PBEsol predicts that monoclinic SnSi11 (Cm) has a computed band gap of 0.20 eV.

PBEsol gives hexagonal HfZr2N3 (P-6m2) (+1% biaxial strain in the (0001) plane, other dimensions held) an average DOS within approximately ±0.4 eV of the Fermi level of 0.249 states/eV per atom, an E_strain of 4.419 meV per atom and an average in-plane stress (σxx + σyy)/2 (tensile > 0) of 6.496 GPa.

PBEsol gives monoclinic Cd2MnZnTe4 (Cm) an electron band mass of 1.19 m_e.

HSEsol gives monoclinic YAlGa2N4 (Cm) a computed lowest direct band-gap energy E_dir of 2.577 eV.

PET-OMat-S (machine-learned potential) predicts that monoclinic Pt3PdGeSi3 (Pm) has a V/N of 15.6 A^3/atom.

PBEsol gives monoclinic YSc4GaN6 (Cm) a hole effective mass (harmonic mean over directions) of 0.621 m_e.

PET-OMat-S (machine-learned potential) predicts that tetragonal ZrCr2N3 (I4/mmm) (remark: not the ground state; without LO-TO splitting) has a maximum zone-center phonon frequency (no LO-TO splitting) of 593 1/cm.

PBEsol gives Sn2SeTe (R-3m) (at 1.5 GPa) (remark: without LO-TO splitting) a maximum zone-center phonon frequency (no LO-TO splitting) of 132 1/cm.

PBE0@PBE gives orthorhombic CsPbSnI5 (Fmmm) (-0.5% uniaxial strain along [010]) a computed band gap of 3.12 eV.

LDA gives monoclinic CuScCl4 (P2/m) (remark: doubtful) a hole effective mass (harmonic mean over directions) of 2.021 m_e.

PBE gives tetragonal Li6ZnO4 (P4_2/nmc) (+1.5% biaxial strain in the (001) plane) (remark: without LO-TO splitting) a maximum zone-center phonon frequency (no LO-TO splitting) of 663 1/cm.

PBEsol gives orthorhombic MnFeCo2Ni4 (Pmm2) an a-axis lattice constant of 3.494 Å, a lattice parameter b of 3.502 Å, a lattice parameter c of 6.980 Å, a mass density of 9.011 g/cm3, an avg. NN distance rNN of 2.452 Å and a d_min(Mn–first shell) of 2.473 Å.

LAK gives InGaSb2 (Pmmn) (at 8 GPa) an average DOS within approximately ±0.2 eV of the Fermi level of 0.372 states/eV per atom.

r2SCAN predicts that orthorhombic TlTaS3 (Pnma) (+0.75% uniaxial strain along [100]) has a distance from sulfur to the furthest atom in its first coordination sphere of 2.763 Å and an average lateral strain of -0.279 %.

CHGNet 0.3.0 (machine-learned potential) predicts that PbSb2O6-type CaSb2O6 (P-31m) (+2.4% biaxial strain in the (10-10) plane, other dimensions held) has an E_strain of 8.968 meV per atom and an average in-plane stress (σxx + σyy)/2 (tensile > 0) of 3.963 GPa.

PBEsol gives monoclinic CaScGa8 (C2/m) a formation energy per atom of -0.30 eV atom⁻¹.

PBE predicts that orthorhombic Hf3ZrN4 (Imm2) (+1% uniaxial strain along [010]) has an average DOS within approximately ±0.2 eV of the Fermi level of 0.263 states/eV per atom, an E_strain of 1.767 meV per atom and a uniaxial tensile stress (negative in compression) of 4.840 GPa.

EAM (force field) gives CoPt (Pmma) (remark: without LO-TO splitting) a maximum zone-center phonon frequency (no LO-TO splitting) of 258 1/cm.

Experiment gives unstrained SiC (R3m) a volume of 10.33 Å³/atom (diffraction). Tersoff (force field) gives hexagonal SiC (P6_3mc) (+0.8% biaxial strain in the (0001) plane) a V/N of 10.2 A^3/atom.

HSE06@PBE gives cubic ZnCdGa4O8 (F-43m) a computed lowest direct band-gap energy E_dir of 3.604 eV.

r2SCAN gives trigonal PbMgS2 (P3m1) a V/N of 28.2 A^3/atom.

PBEsol predicts that PbMg3S2Se2 (Cmmm) has a transverse sound velocity vt of the polycrystalline aggregate of 2.752 km/s and a Debye temperature (elastic) of 329.4 K.

r2SCAN gives rhombohedral GaAl4P4As (R3m) (at 8 GPa) a volume change of -7.545 %.

PBEsol gives monoclinic CuZr (Cm) (+1.6% uniaxial strain along [100]) a computed band gap of 0.00 eV.

HSE06@PBE predicts that α-MgSO4 has a computed lowest direct band-gap energy E_dir of 7.816 eV.

PBE gives trigonal SnSiC2 (P3m1) an a-axis lattice constant of 3.350 Å, a lattice parameter c of 16.53 Å, a mass density of 5.296 g/cm3 and an avg. NN distance rNN of 1.992 Å.

Experiment gives unstrained C (graphite, P63/mmc) a highest zone-centre phonon of 1588 cm⁻¹ (E2u intralayer mode, IR active, infrared reflectance). rev-vdW-DF2 predicts that graphite (C) (P6_3/mmc) (-0.5% biaxial strain in the (0001) plane) (remark: without LO-TO splitting) has a maximum zone-center phonon frequency (no LO-TO splitting) of 1596 1/cm.

PBEsol predicts that tetragonal La2RuAlO6 (P4/mmm) (at 2.5 GPa) has a volume change of -1.149 %.

r2SCAN predicts that monoclinic Mg2SiGeN4 (Pc) (+1.5% biaxial strain in the (010) plane) has a computed band gap of 3.90 eV.

GW (G0W0 from PBE) predicts that KLaTi2O6 (Amm2) has a computed lowest direct band-gap energy E_dir of 3.898 eV.

LDA predicts that simple cubic Ge has an average DOS within approximately ±0.2 eV of the Fermi level of 0.450 states/eV per atom and a mean Fermi speed of 14.36 10⁵ m/s.

PET-OMAD-S (machine-learned potential) predicts that InAl (Cmmm) has a formation energy per atom of 0.20 eV atom⁻¹.